Simulation summary

[PBE+D3(BJ)] chloromagnesite (magnesium chloride): calculated density = 2.369 g/cc, mean nearest-neighbor separation = 2.504 Å, length of lattice vector a = 3.624 Å, ⟨d⟩ from the Mg site to its 6 NNs = 2.504 Å [measured: density 2.3 g/cm³ (298 K), a = 3.632, c = 17.795 Å (chloromagnesite, 298 K, X-ray diffraction)]
[GGA-PBEsol] NaSbSe2 [R-3m]: calculated density = 4.959 g/cc, mean nearest-neighbor separation = 2.906 Å, length of lattice vector a = 4.088 Å, c-axis length = 21.01 Å, ⟨d⟩ from the Sb site to its 6 NNs = 2.871 Å [measured: NaSbSe2 (β, NaCl type, high-temperature modification, Fm-3m): density 4.73 g/cm³ (X-ray density)]
[GGA-PBE] Si2Sb2O [I4/mmm]: calculated density = 3.830 g/cc, mean nearest-neighbor separation = 2.081 Å, length of lattice vector a = 5.139 Å, c-axis length = 10.37 Å, ⟨d⟩ from the Sb site to its 4 NNs = 2.739 Å
[GGA-PBE] Zr3Ta3Sb4 [Amm2]: calculated density = 10.16 g/cc, mean nearest-neighbor separation = 2.875 Å, length of lattice vector a = 3.535 Å, lattice parameter b = 10.92 Å, c-axis length = 11.04 Å, average distance from the Sb site to its first coordination shell = 3.004 Å
[GGA-PBE] Ca4Al2TaNbO12 [I4/mmm]: calculated density = 4.773 g/cc, mean nearest-neighbor separation = 2.052 Å, length of lattice vector a = 5.520 Å, c-axis length = 15.53 Å, ⟨d⟩ from the Ca site to its 12 NNs = 2.769 Å
[PBE+D3(BJ)] NbPtS4 [P2/m]: calculated density = 6.128 g/cc, mean nearest-neighbor separation = 2.422 Å, length of lattice vector a = 5.429 Å, lattice parameter b = 3.493 Å, c-axis length = 5.948 Å, lattice angle β of the conventional cell = 90.86 deg
[GGA-PBE] α-manganese sulfide [Fm-3m], (001)-plane biaxial strain: -2.4% (remark: not the ground state): calculated density = 4.518 g/cc, mean nearest-neighbor separation = 2.490 Å, shortest Mn–neighbor distance in the first coordination shell = 2.490 Å, distance from manganese to the furthest atom in its first coordination sphere = 2.579 Å, out-of-plane strain ε_⊥ for the (001) orientation = 1.083 % [measured: unstrained MnS (Fm-3m): density 4 g/cm³]
[r²SCAN] Ag3AlO3 [R32]: calculated density = 6.344 g/cc, mean nearest-neighbor separation = 1.908 Å, length of lattice vector a = 10.66 Å, c-axis length = 3.177 Å, ⟨d⟩ from the Al site to its 3 NNs = 1.695 Å
[GGA-PBEsol] Na2PdH4 [I4/mmm]: calculated density = 2.879 g/cc, mean nearest-neighbor separation = 1.884 Å, length of lattice vector a = 5.256 Å, c-axis length = 6.532 Å, ⟨d⟩ from the Na site to its 8 NNs = 2.483 Å
[GGA-PBEsol] alpha-PbO2-type SnO2 [Pbcn]: calculated density = 6.970 g/cc, mean nearest-neighbor separation = 2.043 Å, length of lattice vector a = 4.748 Å, lattice parameter b = 5.757 Å, c-axis length = 5.254 Å, shortest Sn–X distance (X any atom) = 2.043 Å [measured: a = 4.714, b = 5.727, c = 5.214 Å (powder, X-ray diffraction, on the paper's own axes); SnO2 (phase not stated): density 6950 kg/m³, or 6.95 g/cm³ (tetragonal)]
[PBE+D3(BJ)] VSn2NbSe8 [P2/m]: calculated density = 6.090 g/cc, mean nearest-neighbor separation = 2.629 Å, length of lattice vector a = 6.322 Å, lattice parameter b = 3.663 Å, c-axis length = 11.93 Å, lattice angle β of the conventional cell = 90.02 deg
[r²SCAN] In3GaN4 [P3m1]: calculated density = 6.715 g/cc, mean nearest-neighbor separation = 2.074 Å, length of lattice vector a = 3.455 Å, c-axis length = 11.25 Å, ⟨d⟩ from the Ga site to its 4 NNs = 2.035 Å
[GGA-PBEsol] Ga2AlN3 [P3m1]: calculated density = 5.212 g/cc, mean nearest-neighbor separation = 1.918 Å, length of lattice vector a = 3.152 Å, c-axis length = 7.719 Å, ⟨d⟩ from the N site to its 4 NNs = 1.930 Å
[GGA-PBEsol] Pb3Si5C4Ge4 [Pm]: calculated density = 6.555 g/cc, mean nearest-neighbor separation = 2.135 Å, length of lattice vector a = 5.599 Å, lattice parameter b = 3.167 Å, c-axis length = 15.73 Å, lattice angle β of the conventional cell = 91.05 deg
[GGA-PBE] Ti3AlN [Pm-3m], uniaxial strain ε = -3% along [110]: calculated density = 4.394 g/cc, mean nearest-neighbor separation = 2.209 Å, shortest Al–neighbor distance in the first coordination shell = 2.831 Å, distance from aluminum to the furthest atom in its first coordination sphere = 2.929 Å, avg. transverse strain ε_T = 1.127 %
[GGA-PBE] ZnWO3 [C2/m]: calculated density = 8.458 g/cc, mean nearest-neighbor separation = 1.953 Å, length of lattice vector a = 13.72 Å, lattice parameter b = 2.899 Å, c-axis length = 6.184 Å, lattice angle β of the conventional cell = 108.4 deg